First-principles data

ZrMoCN [No. 160] | GGA-PBEsol | volume 11 Å³/atom
B-type Sc2O3 [C2/m], at 1.5 GPa | GGA-PBEsol | volume 11 Å³/atom [experiment: Sc2O3 (Ia-3) at ambient pressure: volume = 11.89 Å³/atom (296 K, diffraction)]
Pt3ZrTeSe7 [P3m1], at 0.5 GPa | GFN1-xTB (tight binding) (remark: doubtful: it relaxed to a cell whose proportions differ from the given one's by over 8%) | volume 20 Å³/atom
Sc3GaAl4N8 [Cm] | r²SCAN | volume 12 Å³/atom
γ′-TiCo3, [111] axis strained uniaxially by +0.75% | GGA-PBEsol | volume 11 Å³/atom [experiment: unstrained TiCo3 (Pm-3m): volume = 11.80 Å³/atom (diffraction)]
CsRbPtC2 [No. 156] | HSE | volume 28 Å³/atom
YPd2Al [No. 194], (0001)-plane biaxial strain: -1% | BLYP | volume 20 Å³/atom
MnFe3B4 [No. 25] | GGA-PBEsol | volume 8 Å³/atom
FePdPt2Ni4 [No. 115], pressure: 6 GPa | EAM (force field) | volume 12 Å³/atom
C4H4N8O2 [No. 14] | PET-OMAD-S+D3(BJ) (machine-learned potential) | volume 10 Å³/atom [experiment: volume = 10.03 Å³/atom (153 K, diffraction)]
monoclinic WO3 [No. 14], (010)-plane biaxial strain: +1% | SevenNet-l3i5 (machine-learned potential) (remark: doubtful) | volume 15 Å³/atom [experiment: unstrained WO3 (P21/c): volume = 13.24 Å³/atom (diffraction)]
AgZn2GaSe4 [No. 121] | GGA-PBEsol | volume 23 Å³/atom
CdZnO2 [No. 156], [1-100] axis strained uniaxially by -1% | GGA-PBEsol | volume 14 Å³/atom
GdF3 [No. 194] | MACE-MPA-0 (machine-learned potential) | volume 12 Å³/atom
B4NP2As [No. 156], pressure: 7.5 GPa | HSE | volume 10 Å³/atom
Ti3Mo4 [No. 139], (001)-plane biaxial strain: +0.8% | GGA-PBEsol | volume 16 Å³/atom
MgCd3Se4 [C2/m] | HSE | volume 22 Å³/atom
PdCrO4 [No. 65], two-up, one-down spin sequence | r²SCAN (remark: doubtful) | volume 10 Å³/atom
RuBi2 [Fm-3m] | r²SCAN | volume 24 Å³/atom
Ca5PdAg4 [No. 123], [100] axis strained uniaxially by +1% | r²SCAN+SOC | volume 24 Å³/atom
Mo12Al3Ir [Fm-3] | SevenNet-0 (machine-learned potential) | volume 16 Å³/atom
La2Cu2AlGa5 [No. 38], [001] axis strained uniaxially by -1.2% | PET-OMat-S (machine-learned potential) | volume 19 Å³/atom
AgHg2GaTe4 [No. 121], (001)-plane biaxial strain: -0.75% | PET-OMat-S (machine-learned potential) | volume 34 Å³/atom
C12H14N4O6Zn [P-1], at 1 GPa | r²SCAN+D4 | volume 9 Å³/atom [experiment: C12H14N4O6Zn (P-1) at ambient pressure: volume = 9.92 Å³/atom (293 K, diffraction)]